At the rev-vdW-DF2 level, a two-dimensional crystal of GeBiSbSe4 in R3m (layer count 2) (remark: doubtful) shows a work function of 4.6 eV. According to GGA-PBEsol, the (100) surface of Co-Ni compound CoNi3 in I4/mmm (film 3.5 angstroms in thickness) has a work function of 5.0 eV. According to GGA-PBEsol, LiOs2CuO6 in R32 has a density of states within about 0.4 eV of the Fermi level of 0.630 states/eV per atom. According to DFT-LDA, the zirconium nitride ZrN in P6_3/mmc has a formation energy of -2.2 eV/atom. Experimentally, ZrN (Fm-3m) has a formation enthalpy of -87 kcal/mol (298 K). According to WC, the (110) surface of CaCrO4 in I41/amd (7.8 Å film) (remark: doubtful) has an electron affinity of 5.0 eV. According to DFT-LDA, ordered Hf0.5Zr0.5NiSn in R3m has a hole mass (harmonic mean over directions) of 0.593 m_e, a shear modulus (Hill average) of 85.79 GPa, a Young's modulus (Hill average) of 215.5 GPa, an elastic constant C11 of 258.7 GPa and an elastic constant C12 of 88.30 GPa. At the SevenNet-l3i5 (machine-learned potential) level, AlTaO4 in I41md shows a volume of 11 Å³/atom. As measured, AlTaO4 (C2/m) has a volume of 11.73 Å³/atom (diffraction). According to MACE-MPA-0+D3(BJ) (machine-learned potential), a two-dimensional crystal of lead cadmium telluride PbCdTe2 in R3m (layer count 2) has a cleavage energy of 0.4 J/m2. At the PBE+rVV10L level, a two-dimensional crystal of WSeTe in P-3m1 (layer count 2) shows an electron affinity of 3.4 eV. At the PBE+D3(BJ) level, a two-dimensional crystal of ordered Cd0.5Zn0.5Cl2 in C2/m (1-layer-thick film) shows an ionization energy of 7.8 eV. At the GGA-PBEsol level, substitutional bismuth on the tungsten site (site 1 of 7) in tantalum tungsten nitride TaW7N8 in Pm (1 of 14 replaced) (remark: doubtful: the cell isn't fully relaxed) shows a substitution energy of 0.7 eV. According to r²SCAN, the (110) surface of NaBi in P4/mmm (12.0 Å film) (remark: doubtful) has a density of states within about 0.2 eV of the Fermi level of 0.584 states/eV per atom. At the GGA-PBEsol level, substitutional cobalt on the aluminum site (next to 6 Al, 1 Cu and 4 Pt) in Pt-Cu-Al compound PtCuAl3 in P-3m1 (1 of 18 replaced) (remark: doubtful: it includes the strain energy of another functional's geometry) shows a substitution energy of 1.6 eV. According to r2SCAN+rVV10, Cr substituting for Mo in 2H-MoSe2 in P63/mmc (1 in 8) (remark: doubtful: it includes the strain energy of another functional's geometry) has a substitution energy of 1.2 eV. At the GGA-PBEsol level, substitutional carbon on the nitrogen site (next to 3 Al and 1 In) in scandium indium aluminum nitride Sc2InAl3N6 in P31m (1 of 18 replaced) shows a lattice constant a of 5.729 Å, a lattice constant c of 5.317 Å, a mean distance from the doped site to its 4 nearest neighbours of 2.085 Å and a change in volume per atom of 0.853 %. According to DFT-LDA, a neutral O vacancy (next to 2 Pt and 1 Rh) in RhPtO4 in Cmmm (24-atom cell, from the pure elements) (remark: doubtful: it includes the strain energy of another functional's geometry) has a formation energy of 3.3 eV. According to MACE-MPA-0 (machine-learned potential), substitutional tungsten on the niobium site in vanadium niobium sulfide VNbS4 in P-6m2 (1 of 4 replaced) (remark: doubtful: it includes the strain energy of another functional's geometry) has a substitution energy of 0.5 eV. At the PW91 level, a neutral iridium vacancy defect (next to 9 Ir and 3 Ru) in Ru-Ir compound RuIr6 in C2/m (28-site supercell) shows a density of states within about 0.4 eV of the Fermi level of 0.962 states/eV per atom. According to HSE03, wurtzite HgTe (10-10) in P6_3mc (film 8.0 angstroms in thickness) has a calculated smallest direct gap of 1.133 eV. In experiments on bulk HgTe (F-43m), the band gap is 0.0 eV (300 K). At the GGA-PBEsol level, the (10-10) surface of Ag3In in P-3m1 (7.8 Å film) shows a work function of 4.3 eV. At the r2SCAN+D3(BJ) level, neutral zinc on the indium site (4-fold site) in 3R-ZnIn2S4 (supercell size: 28 atoms, reference: pure elements) shows a formation energy of 0.1 eV. According to GGA-PBEsol, the (11-20) surface of scandium copper sulfide ScCuS2 in P3m1 (film 5.6 angstroms in thickness) has an electron affinity of 4.0 eV. At the DFT-LDA level, a neutral iron vacancy defect in Fe-Pt-Ni compound FePtNi6 in P4/mmm (32-site supercell) shows a density of states within about 0.4 eV of the Fermi level of 1.326 states/eV per atom, a spin polarisation near the Fermi level of -45.12 %, a net spin moment of the cell of 23.16 μB and a largest spin moment on one atom of 2.776 μB. According to GGA-PBE, a sheet of BC8 (close pair) (remark: doubtful) has a net spin moment of the cell of 0.222 μB and a largest spin moment on one atom of 0.020 μB. At the PET-OMat-S+D3(BJ) (machine-learned potential) level, the zirconium sulfide ZrS2 in P-3m1 shows a volume of 22 Å³/atom. At the SCAN level, a neutral barium vacancy defect (site 2 of 2) in barium hafnium niobium oxide Ba3HfNb2O9 in P4/mmm (30-site supercell) (remark: doubtful: the average over energy may be far from the value at the Fermi level itself, and can even change the other way) shows a density of states within about 0.4 eV of the Fermi level of 0.170 states/eV per atom. According to HSE, Mg2CdZnO4 in P3m1 has a calculated widest gap near the Fermi level of 2.438 eV and a calculated gap between filled and empty levels of 2.438 eV. According to r²SCAN, the (010) surface of platinum nickel silicide PtNiSi2 in Pmc2_1 (film 5.8 angstroms in thickness) has a work function of 4.7 eV. At the rigid-ion Morse (force field) level, karrooite (MgTi2O5) shows a volume of 12 Å³/atom. In experiments on it, the volume is 11.37 Å³/atom (diffraction). At the HSE06@PBE level, a two-dimensional crystal of SnBiSbTe4 in P2_1/m (layer count 2) shows a calculated band gap of 0.7 eV. At the PBE+D3(BJ) level, a two-dimensional crystal of gallium sulfide GaS in P-6m2 (layer count 2) shows a mean distance to the nearest neighbour of 2.356 Å, a height between the outermost atoms of 12.39 Å and a mean spacing of the layers of 7.727 Å. At the revPBE+D3(BJ) level, In3P2As (11-20) in P3m1 (film 8.3 angstroms in thickness) (remark: doubtful: it includes the strain energy of another functional's geometry) shows a surface energy of 0.8 J/m2.